Calculated properties

Q: What does DFT-HSE06 give for zircon-type GdVO4 (under uniaxial strain of -2.4% in the [001] direction)?
A: The largest local spin magnetic moment μ_spin is 6.843 μ_B.

Task: estimate the DFT-PBEsol result for GdLaO3 (gadolinium lanthanum oxide) (P63/mmc).
Answer: largest local spin magnetic moment μ_spin 6.771 μ_B

Q: What does DFT (LDA) give for CrAlF6 (chromium aluminum fluoride) (Fm-3m)?
A: The largest local spin magnetic moment μ_spin is 2.668 μ_B.

Q: What does HSE12s give for ErLa2O4Cl (P4/mmm) (remark: not the ground state)?
A: The largest local spin magnetic moment μ_spin is 2.989 μ_B.

Q: What does DFT-PBEsol give for GdF3 (gadolinium fluoride) (P63/m) (remark: doubtful)?
A: The largest local spin magnetic moment μ_spin is 6.827 μ_B.

Task: estimate the PBE0-1/3 result for murdochite-type Mg6MnO8 (under uniaxial strain of -0.5% in the [001] direction).
Answer: largest local spin magnetic moment μ_spin 3.040 μ_B

Task: estimate the HISS result for Pr2Fe2O3Se2 (I4/mmm).
Answer: largest local spin magnetic moment μ_spin 3.312 μ_B

Q: What does DFT-r2SCAN give for ordered CrBr3.5Cl0.5 (Cm)?
A: The largest local spin magnetic moment μ_spin is 2.829 μ_B.

Task: estimate the PBEsol+SOC result for Cd3MnS3Se (Amm2).
Answer: largest local spin magnetic moment μ_spin 4.255 μ_B and largest single-atom μ_orb (magnitude) 0.003 μ_B

Q: What does LMBJ give for MgMnSe2 (magnesium manganese selenide) (P-4m2) (1.5 GPa)?
A: The largest local spin magnetic moment μ_spin is 4.244 μ_B.

Task: estimate the optB86b-vdW result for BaTaCoO6 (barium tantalum cobalt oxide) (P312) (parallel spin configuration) (remark: doubtful: the cell isn't fully relaxed).
Answer: largest local spin magnetic moment μ_spin 1.208 μ_B

Task: estimate the DFT-PBE result for Nb2Co3Pb (P63/mmc).
Answer: largest local spin magnetic moment μ_spin 0.000 μ_B

Task: estimate the DFT-r2SCAN result for K2NaUBr6 (potassium sodium uranium bromide) (Fm-3m).
Answer: largest local spin magnetic moment μ_spin 2.913 μ_B

Task: estimate the DFT-PBEsol result for KCrF2Cl2 (P4/mmm) (remark: not the ground state).
Answer: largest local spin magnetic moment μ_spin 2.348 μ_B

Q: What does r2SCAN+rVV10 give for SrMnCl4 (P2/m) (spins parallel)?
A: The largest local spin magnetic moment μ_spin is 4.545 μ_B.

Task: estimate the optB88-vdW result for NiCo2TiO6 (nickel cobalt titanium oxide) (R3).
Answer: largest local spin magnetic moment μ_spin 1.373 μ_B

Q: What does DFT-HSE06 give for MnGa2SbO8 (Cmmm)?
A: The largest local spin magnetic moment μ_spin is 2.664 μ_B.

Task: estimate the optB86b-vdW+U+SOC result for NpBr4 (I41/amd) (+2.25% biaxial strain in the (100) plane).
Answer: largest local spin magnetic moment μ_spin 2.279 μ_B and largest single-atom μ_orb (magnitude) 0.090 μ_B

Q: What does v2-sregTM give for InNiF3 (Pm-3m)?
A: The largest local spin magnetic moment μ_spin is 1.681 μ_B.

Q: What does SCAN give for H2MnO2 (C2/m)?
A: The largest local spin magnetic moment μ_spin is 4.553 μ_B.
When H2MnO2 (trigonal, P-3m1) is measured, the ordered moment is 4.9 μB (for Mn, 4.2 K).

Task: estimate the DFT-PBEsol result for NpNi2Si2 (neptunium nickel silicide) (I4/mmm) (+2.25% biaxial (110) strain at constant perpendicular cell length) (remark: doubtful: the result may have an error that comes from the set-up or the analysis).
Answer: largest local spin magnetic moment μ_spin 3.318 μ_B

Task: estimate the HISS result for MnAl2GeO6 (R3) (on the lattice of MnAl2SnO6).
Answer: largest local spin magnetic moment μ_spin 4.394 μ_B

Q: What does DFT-HSE06 give for LiMnSbO (Pmma) (in the LiMnAsO lattice)?
A: The largest local spin magnetic moment μ_spin is 3.339 μ_B.

Task: estimate the DFT-HSE06 result for Rb2NiF4 (rubidium nickel fluoride) (I4/mmm) (moments aligned ↑↑↓).
Answer: largest local spin magnetic moment μ_spin 1.807 μ_B and magnetic energy difference E − E(FM start) 0.012 meV per Ni atom

Q: What does r2SCAN+rVV10 give for Ba2Fe13O22 (barium iron oxide) (Cmce)?
A: The largest local spin magnetic moment μ_spin is 4.021 μ_B.

Task: estimate the sX-LDA result for double perovskite Ba2NiMoO6 (Fm-3m).
Answer: largest local spin magnetic moment μ_spin 1.838 μ_B and median optical transition energy 8.092 eV
Measurements on it find an ordered moment of 2.04 μB (for Ni, neutron powder diffraction).

Task: estimate the DFT-HSE06 result for LiFeHfZrO6 (R3).
Answer: largest local spin magnetic moment μ_spin 4.187 μ_B

Task: estimate the N12-SX result for KNaMnH6 (F-43m).
Answer: largest local spin magnetic moment μ_spin 2.914 μ_B

Q: What does DFT-HSE06 give for the V-Au compound VAu2 (Cmcm) (+3.6% biaxial (010) strain at constant perpendicular cell length) (remark: doubtful: the result may have an error that comes from the set-up or the analysis)?
A: The largest local spin magnetic moment μ_spin is 2.593 μ_B.

Task: estimate the HSE06+D3(BJ) result for V2SnPt2Te10 (vanadium tin platinum telluride) (Cm).
Answer: largest local spin magnetic moment μ_spin 2.152 μ_B

Q: What does DFT-r2SCAN give for Ba2UMnS6 (barium uranium manganese sulfide) (Fm-3m) (under uniaxial strain of +1% in the [110] direction)?
A: The largest local spin magnetic moment μ_spin is 4.168 μ_B, the strain energy is 0.531 meV/atom and the uniaxial stress (+ tensile, − compressive) is 0.712 GPa.

Task: estimate the DFT-PBEsol result for the Fe-Pt-Pd compound Fe2Pt3Pd2 (C2/m) (moments aligned ↑↑↓).
Answer: largest local spin magnetic moment μ_spin 3.007 μ_B, energy referenced to the calculation started from parallel spins 154.0 meV per Fe atom, DOS within ~0.4 eV of EF 1.255 states/eV per atom and spin polarization near EF -3.44 %